DFT results

* NiCoFe in Imm2, no. 44: EAM (force field) V/N 11 Å3/atom
* ZnMg₂O₃ in C2/m, no. 12: rigid-ion Morse (force field) V/N 9 Å3/atom
* Ga₃GdDy₄ in I4/mcm, no. 140: PBE+U V/N 26 Å3/atom
* ceria (CeO2) in Fm-3m, +2% uniaxial strain along [110]: DFT (r2SCAN) V/N 13 Å3/atom; vs experiment: unstrained CeO2 (Fm-3m): volume 13.18 Å³/atom (298 K, diffraction)